First-principles data

Crystal; Symmetry; Case; Method; Remark; Result; expt.
LaTi2SnC; P4/mmm; -; HSE06; -; largest spin moment on one atom 1.047 μB; -
WCoCu; Imm2; -; PBEsol; without LO-TO splitting; top optical phonon 267 cm⁻¹; -
NiTe; R-3m; +1% uniaxial strain along [1-100]; rVV10; -; volume 22.3 Å³ per atom; unstrained NiTe (P63/mmc): volume = 18.45 Å³/atom (diffraction)
SnCSi; Imm2; -; HSE12s; -; calculated band gap 0.00 eV; -
SrLa2O2F4; I4/mmm; -; DD-RSH-CAM; -; calculated smallest direct gap 6.287 eV; -
TiNiSi4; R-3m; -; HSE06; -; "elastic constant C33 316.1 GPa; elastic constant C44 107.9 GPa; Poisson's ratio (Hill average) 0.262; longitudinal speed of sound in a polycrystal 7.843 km/s; transverse speed of sound in a polycrystal 4.455 km/s; elastic Debye temperature 605.2 K"; -
Zr2InN; P63/mmc; +2% biaxial strain in the (11-20) plane; HSE12; -; calculated band gap 0.00 eV; -
ZrSnS2Se2; Pm; -; rVV10; -; lowest optical phonon at the zone centre (negative if imaginary) 51.50 cm⁻¹; -
Au3Zn; P4/mmm; -; PET-OMAD-S (machine-learned potential); -; lowest optical phonon at the zone centre (negative if imaginary) 62.03 cm⁻¹; -
tetragonal YC2; I4/mmm; -2% uniaxial strain along [110]; HSE06; -; "density of states within about 0.2 eV of the Fermi level 0.222 states/eV per atom; mean Fermi velocity 10.50 10⁵ m/s; energy relative to the unstrained cell 3.820 meV/atom; uniaxial stress, positive in tension -4.466 GPa"; -
Sn2Ge5C; Cmm2; -; OFR2; -; energy of formation 0.33 eV per atom; -
Ru2SiGe3; P3m1; -; PBEsol; -; volume 16.5 Å³ per atom; -
anti-rutile Ti2N; -; -1.5% uniaxial strain along [110]; r²SCAN-L; -; "density of states within about 0.2 eV of the Fermi level 0.487 states/eV per atom; energy relative to the unstrained cell 3.519 meV/atom; uniaxial stress, positive in tension -5.812 GPa"; -
Nb2AlC; R-3m; +1.5% biaxial strain in the (0001) plane; HSE06; -; "density of states within about 0.2 eV of the Fermi level 0.397 states/eV per atom; mean Fermi velocity 5.398 10⁵ m/s; energy relative to the unstrained cell 6.624 meV/atom; mean in-plane stress, positive in tension 4.375 GPa"; -
WMo5; Cmmm; -; PBEsol; -; resistivity at 300 K 5.8 μΩ cm; -
LaPd4Pt; Cmmm; -; r²SCAN; -; "density of states within about 0.2 eV of the Fermi level 0.698 states/eV per atom; Drude plasma energy (mean over directions) 4.355 eV; resistivity times mean free path, ρλ (mean over directions) 11.77 10⁻¹⁶ Ω m²"; -
K2ZnSe2; Ibam; on the lattice of K2ZnTe2; PET-OMAD-S (machine-learned potential); without LO-TO splitting; top optical phonon 197 cm⁻¹; -
LaScRh; P4/nmm; -; WC; -; density of states within about 0.2 eV of the Fermi level 1.205 states/eV per atom; -
Rb2SrMgSb2; P-4m2; -; PBEsol; -; volume 38.5 Å³ per atom; -
Rb2SeF4Br2; I4/mmm; -; vdW-DF3-opt2; without LO-TO splitting; top optical phonon 478 cm⁻¹; -
MgCd5S4TeSe; Cm; -; r²SCAN; -; "highest zone-centre vibration of the computed cell 318.7 cm⁻¹; energy of mixing from MgCd5S4Te2 and MgCd5S4Se2 in the Cm structure 4.745 meV/atom"; -
ScNi4Ga; F-43m; -; r²SCAN; -; volume 12.5 Å³ per atom; -
NiMoO3; R-3; +1% biaxial strain in the (0001) plane; r²SCAN; -; volume 10.3 Å³ per atom; -
SnPbYI7; Cm; -; PET-OMAD-S (machine-learned potential); -; bulk modulus 11 GPa; -
K3GeSe3; C2/m; -2.4% biaxial strain in the (010) plane; PBEsol; -; "energy relative to the unstrained cell 5.078 meV/atom; mean in-plane stress, positive in tension -1.149 GPa"; -
Ni2SiO4 spinel; -; +1.5% biaxial strain in the (111) plane; PET-OMat-S (machine-learned potential); -; "energy relative to the unstrained cell 4.819 meV/atom; mean in-plane stress, positive in tension 5.288 GPa"; -
PbCd4Se5; Imm2; +5.4% shear strain between [100] and [010]; PBEsol; -; "energy relative to the unstrained cell 1.749 meV/atom; shear stress 0.347 GPa"; -
GaAl2P3; I-4m2; -; GFN1-xTB (tight binding); -; volume 21.8 Å³ per atom; -
Cd4SSe2Te; Amm2; -; BEEF-vdW; -; bulk modulus 40 GPa; -
Sr2CaSnTe2Se2; P2/m; +2.4% shear strain between [001] and [010]; HSE06; -; calculated smallest direct gap 2.320 eV; -
InSb-IV; Cmcm; +2.4% uniaxial strain along [100]; AM05; -; density of states within about 0.4 eV of the Fermi level 0.394 states/eV per atom; -
Sc3PdN; I4/mcm; -; SCAN+rVV10; doubtful: it includes the strain energy of another functional's geometry; energy of formation -1.35 eV per atom; -